First-principles data

HSE06 predicts that Ca₂OsBiO₆ (R-3, no. 148) ((0001) in-plane biaxial strain of -3%) (remark: doubtful: two programs disagree under PBEsol) has a lattice constant c of 14.35 Å, a density of 7.152 g/cm³, a shortest distance from O to its first shell of neighbours of 1.960 Å, a longest distance from O to its first shell of neighbours of 1.960 Å and a strain normal to the (0001) plane of 3.130 %.
HSE06 gives CaFeIrGe₂ (F222, no. 22) (F222-ordered) a calculated band gap of 0.00 eV.
r2SCAN predicts that Mg2V3O8 (C2/m) (+1.5% biaxial strain in the (001) plane) has a calculated band gap of 0.51 eV.
SCAN gives moissanite-6H (carborundum) (shear strain of +0.75% between the [1-100] and [11-20] directions) (remark: doubtful) a mean electron effective mass of 0.52 electron masses. In the lab, unstrained SiC (6H, P63mc) shows an electron mass of 0.61 m_e.
EAM (force field) gives Pt₄Cu₃Al (I4/mmm, no. 139) (remark: doubtful: it relaxed to a cell whose proportions differ from the given one's by over 8%) a lowest optical phonon at the zone centre (negative if imaginary) of 75.83 cm⁻¹.
HSE06+D3 gives CTe₁₄ (R-3m, no. 166) a calculated band gap of 1.40 eV.
LDA predicts that MnIrZn₄ (Immm, no. 71) (remark: not the ground state) has a net magnetic moment of 0.59 μB per atom.
PET-OMat-S (machine-learned potential) gives BaLa₂Ir (R-3m, no. 166) ((0001) in-plane biaxial strain of -0.5%) a volume of 40.9 Å³ per atom.
HSE06+D3(BJ) predicts that silicon(IV) sulfide (Pa-3, no. 205) (remark: doubtful: it includes the strain energy of another functional's geometry) has a formation energy of -0.38 eV per atom. Experimentally, SiS2 (Ibam) has a formation enthalpy of -250.6 kJ/mol (298 K).
vdW-DF2 gives Hf₄RuAg₃ (P4/mmm, no. 123) a formation energy of -0.10 eV per atom.
BEEF-vdW predicts that W₂RuAg (Pmm2, no. 25) (under 4 GPa) has a density of states within about 0.2 eV of the Fermi level of 0.777 states/eV per atom and a mean Fermi velocity of 3.784 10⁵ m/s.
SevenNet-l3i5 (machine-learned potential) gives Sc₂O (P-3m1, no. 164) an elastic constant C44 of 67.48 GPa, a Poisson's ratio (Hill average) of 0.246, a longitudinal speed of sound in a polycrystal of 7.023 km/s, a transverse speed of sound in a polycrystal of 4.075 km/s and an elastic Debye temperature of 544.2 K.
PBEsol predicts that FeMoF₆ (R-3, no. 148) (keeping the CuMoF₆ lattice) has a mean distance to the nearest neighbour of 1.984 Å and a mean distance from the Fe site to its 6 nearest neighbours of 2.004 Å.
SCAN predicts that PbHgZnTe3 (I4mm) has a calculated band gap of 0.00 eV.
HSE06 gives ScPtAuAl (F-43m, no. 216) a volume of 16.8 Å³ per atom.
PBEsol predicts that Ti₃Au (P4/mmm, no. 123) has a volume of 16.5 Å³ per atom. Measurements on Ti3Au (Pm-3m) find a volume of 17.83 Å³/atom (diffraction).